ZrV2 (Fd-3m), on the lattice of ZrMn2 by GGA-PBE -> theoretical energy gap 0.0 eV
wurtzite CdTe (No. 186), initial space group Cmc21 by B3LYP -> theoretical energy gap 1.7 eV; vs expt.: CdTe (P63mc): band gap 1.47 eV (film, UV-Vis absorption)
rock-salt InN (Fm-3m), +2.25% shear strain between [110] and [001] by DFT-LDA (remark: doubtful: so small a gap may close between the k-points) -> theoretical energy gap 0.1 eV; vs expt.: unstrained InN (wurtzite, P63mc): band gap 0.67 eV (300 K)
K4CdP2 (R-3m), +2% uniaxial strain along [0001] by revPBE+D3(BJ) -> theoretical energy gap 1.0 eV
As7Ga7InP (No. 8), ε_biax = +3% in the (001) plane by HSE (remark: doubtful: the step to a band edge, which was taken from another method's bands, may not hold here) -> theoretical energy gap 0.2 eV
calcite-type NNaO3, ε_biax = -3% in the (0001) plane by RPBE -> theoretical energy gap 3.0 eV
BInN2 (No. 160), under 8 GPa pressure by DFT-LDA -> theoretical energy gap 0.9 eV
MgTe (Fm-3m) by HSE06@PBE -> theoretical energy gap 1.1 eV; vs expt.: MgTe (phase not stated): band gap 3.5 eV (approximate)
C2HfN3Ti4 (No. 44) by GGA-PBE -> theoretical energy gap 0.0 eV
anatase-type O2Sn by DFT-LDA -> theoretical energy gap 1.4 eV; vs expt.: O2Sn (phase not stated): band gap 3.6 eV (macroscopic bulk)
AsB6P5 (No. 8) by HSEsol -> theoretical energy gap 1.8 eV
C3InNb4 (No. 194), +0.8% strain applied along the [0001] axis by GGA-PBEsol -> theoretical energy gap 0.0 eV
CdMn2PtSb2 (No. 6) by GGA-PBE -> theoretical energy gap 0.0 eV
CN2NbW2 (No. 187), ε_biax = -0.8% in the (0001) plane by GGA-PBEsol -> theoretical energy gap 0.0 eV
CaCdO4Zn2 (No. 38), ε_biax = +3% in the (010) plane by HSE -> theoretical energy gap 2.2 eV
Cu4HN (No. 215) by mBJ -> theoretical energy gap 0.2 eV